Ga2SeS, two-dimensional crystal by PBE+D3 => computed band gap 2.2 eV
HfSn3O8 in Cmmm, -1% (001) biaxial strain by HSE06@PBE => computed band gap 3.4 eV
Na2PtO2 in Immm, -1.2% (001) biaxial strain by TPSS => computed band gap 1.6 eV
ZrSi3C4 in P3m1 by PBEsol => computed band gap 0.5 eV
Al5InGa2Sb2As6 in Pm, uniaxially strained by -1% along [010] by PBEsol => computed band gap 0.6 eV
GaInAsSb in P3m1 by HSE06 => computed band gap 0.3 eV
Cd2SeTe in P3m1 by GLLB-SC => computed band gap 0.7 eV
Sr2Zr2Bi3Cl3 in Amm2 by TPSS => computed band gap 0.0 eV
SnGe6Si in P3m1, +3% [0001] uniaxial strain, lateral dimensions fixed by PBE => computed band gap 0.0 eV
Sc2GaN3 in P-3m1, -1.5% (0001) biaxial strain by TASK => computed band gap 1.6 eV
FePdB2 in I-4m2, on the lattice of FeNiB2 by PBE => computed band gap 0.0 eV
HfZr3O8 in P-4m2 by GW (G0W0 from PBE) => computed band gap 5.6 eV
YAlSi2O7 in C2 by HSE06 => computed band gap 6.6 eV
cupric oxide (CuO) in P4/nmm by optB88-vdW => computed band gap 0.0 eV
Ga4SbAs3 in P-43m by PBE+D3 => computed band gap 0.0 eV; vs experiment: GaAs0.75Sb0.25 (alloy, F-43m): band gap 1.08 eV (film, 300 K, photoemission)
YSc2N3 in I4/mmm, +2.4% biaxial strain in the (001) plane by BLYP => computed band gap 0.2 eV
rock salt magnesium oxide by GW (G0W0 from PBE) => computed band gap 7.6 eV; vs experiment: band gap 7.8 eV (rock-salt, approximate)
Sr2OCl2 in Cmmm by HSE06@PBE => computed band gap 5.1 eV
InBP2 in P-4m2, +2% (001) biaxial strain by HSE06 => computed band gap 1.2 eV
Ga3AlO6 in Cm, uniaxially strained by -1% along [010] by RPBE => computed band gap 2.8 eV; vs experiment: Al0.5Ga1.5O3 (alloy, monoclinic beta, C2/m): band gap 5.15 eV (film, XPS energy loss onset)
Ge3CO8 in C2, cell parameters taken from Si3CO8 by PBEsol => computed band gap 3.4 eV
RbFeTe2 in C2/c, (100) in-plane biaxial strain of +1.5%, no out-of-plane cell relaxation by r2SCAN => computed band gap 0.8 eV
InN in P63/mmc by HSE06 => computed band gap 0.4 eV; vs experiment: InN (phase not stated): band gap 0.7 eV (298 K, low doping, approximate)
Ge2HfSiN4O2 in P1, -1% uniaxial strain along [010] by HSE06@PBE => computed band gap 4.3 eV
Mg2ZnO3 in P-3m1, -0.5% (11-20) biaxial strain by HSE06@PBE => computed band gap 5.0 eV
BaCaTi2O6 in P4/mmm by r2SCAN => computed band gap 2.3 eV
aluminum niobate (AlNbO4) in I-4m2, cell parameters taken from ScNbO4 by PBEsol => computed band gap 1.8 eV
NaMgAs in P4/nmm by HSE06 => computed band gap 1.8 eV
HfSiC2 in P6_3mc, +1.6% (0001) biaxial strain by GW (G0W0 from PBE) => computed band gap 1.5 eV
CdSnHg2Se4 in Pmmm, -4.5% (001) biaxial strain by vdW-DF-cx => computed band gap 0.0 eV
ScCu2InO4 in P-3m1, +1% biaxial strain in the (0001) plane by GW (G0W0 from PBE) => computed band gap 1.8 eV
Pb2GeS2Se in P3m1 by PBE => computed band gap 0.5 eV